DFT results

1. θ-Al2O3 in C2/m, (100) surface, 5.7 Å film: HSE06@PBE calculated band gap 6.11 eV [measured: bulk Al2O3 (θ, C2/m): band gap = 7.4 eV]
2. ZnSnS2 in R3m: rev-vdW-DF2 calculated smallest valence-to-conduction band gap at the same k-point 1.167 eV
3. zinc-blende AlP in F-43m: DFT (PBE) Poisson's ratio νH in the Hill approximation 0.262, vL (polycrystal) 7.945 km/s, polycrystalline shear wave velocity 4.512 km/s, θD^el 542.0 K [measured: Debye temperature = 687 K (300 K)]
4. V2O2ClBr in Pmm2, free-standing 2D crystal, 2 layers: LDA+U (remark: doubtful) ionisation energy 6.37 eV
5. InAlNSb in R3m: DFT (LDA) (remark: doubtful) density of states N(E) averaged over approximately EF ± 0.4 eV 0.257 states/eV per atom
6. AlCu in Pmmn: DFT (PBE) a-axis lattice constant 2.882 Å, cell length b 3.691 Å, unit-cell parameter c 5.180 Å, density 5.457 g/cm3, average nearest-neighbor distance 2.539 Å, shortest interatomic distance d_min 2.539 Å [measured: AlCu (body-centered orthorhombic): density = 5.13 g/cm³]
7. (001)-oriented C54 TiSi2 surface, 12.8 Å film: DFT (r2SCAN) (remark: doubtful: it includes the strain energy of another functional's geometry) γ_surf 1.99 J/m2
8. KRbSn2O3 in R-3m, In substituting for Sn, 1 in 8: PBEsol+D3 (remark: doubtful) total spin magnetic moment of the cell 0.404 μB, largest single-site spin moment (m_max) 0.148 μB
9. (001)-oriented α-WSi2 surface, 3.9 Å film: WC density of states N(E) averaged over approximately EF ± 0.2 eV 1.146 states/eV per atom
10. GaAl2P3 in P3m1: DFT (LDA) calculated widest band gap in the vicinity of the Fermi level 1.462 eV, calculated E_LUMO − E_HOMO 1.462 eV
11. (110)-oriented rock salt NaCl surface, 5.9 Å film: DFT (PBEsol) electron affinity (EA) 1.96 eV [measured: NaCl (Fm-3m): electron affinity = 0.5 eV (single crystal, from Ag vacuum threshold minus Ag contact barrier, internal photoemission threshold)]
12. rutile-type SiO2: HSE06@PBE calculated smallest valence-to-conduction band gap at the same k-point 7.172 eV [measured: optical gap = 8.75 eV (single crystal, 290 K, optical absorption threshold)]
13. rock salt NbC, Si_C defect, 6.25% Si: WC density of states N(E) averaged over approximately EF ± 0.4 eV 0.365 states/eV per atom
14. umangite (Cu3Se2), (100) slab, 12.8 Å film: optB88-vdW density of states N(E) averaged over approximately EF ± 0.2 eV 0.716 states/eV per atom
15. BaSr3Al2Nb2O12 in I4mm: DFT (r2SCAN) (remark: doubtful: the cell and its end members may not have kept one structure) mixing enthalpy with respect to P4/mmm Sr2AlNbO6 and P4/mmm Ba2AlNbO6 2.839 meV/atom
16. KFeCl4 in P21/c, V_Cl^{0} defect (site 2 of 4), 24-atom cell: DFT (PBEsol) total spin magnetic moment of the cell 19 μB, largest single-site spin moment (m_max) 3.710 μB
17. ordered W0.5Mo0.5Te2 in Pmma, free-standing 2D crystal, 3 layers: rev-vdW-DF2 electron affinity (EA) 4.06 eV
18. (101)-oriented Ta2Si surface in I4/mcm, 9.7 Å film: MACE-MPA-0 (machine-learned potential) γ_surf 2.51 J/m2
19. (11-20)-oriented HgZn2Te3 surface in P3m1, 6.6 Å film: DFT (LDA) (remark: doubtful: it includes the strain energy of another functional's geometry) γ_surf 0.34 J/m2
20. (11-20)-oriented LuTe surface in P63/mmc, 10.0 Å film: rVV10 work function φ 3.40 eV
21. cubic ZnTe: DFT (PBE) a-axis lattice constant 6.180 Å [measured: a = 6.1 Å (cubic)]
22. (100)-oriented ReCoB surface in Pnma, 11.1 Å film: DFT (r2SCAN) calculated band gap 0.00 eV
23. PtPdSi2 in Pmn21, (010) surface, 5.6 Å film: DFT (PBEsol) γ_surf 1.78 J/m2
24. SiGe2N4 in Fd-3m: DFT (PBEsol) cell volume per atom 9.4 A^3/atom
25. RbNiFeAs2 in I-4m2, (100) surface, 5.7 Å film: DFT (PBE) (remark: doubtful) calculated band gap 0.00 eV
26. In2Al2AsSb3 in Pmm2, neutral As-on-Al antisite (next to 2 As and 2 Sb), 32-atom cell: HSE06@PBE calculated widest band gap in the vicinity of the Fermi level 0.793 eV, calculated E_LUMO − E_HOMO 0.793 eV
27. CuAgBr2 in R3m, (11-20) surface, 4.1 Å film: DFT (PBEsol) γ_surf 0.10 J/m2
28. Co3Cu in Pm-3m: DFT (PBE) net magnetic moment μ 1.29 Bohr magnetons per atom
29. WMo3C4 in P-6m2: DFT (PBEsol) density of states N(E) averaged over approximately EF ± 0.4 eV 0.205 states/eV per atom
30. rock-salt LuBi in Fm-3m, (001) surface, 6.2 Å film: DFT (PBE) work function φ 4.15 eV
31. VNbO4 in F222: DFT (r2SCAN) net magnetic moment μ 0.33 Bohr magnetons per atom
32. AlSb in F-43m, (110) surface, 8.7 Å film: DFT (PBEsol) ionisation energy 4.89 eV [measured: ionisation energy = 5.22 eV ((110) face)]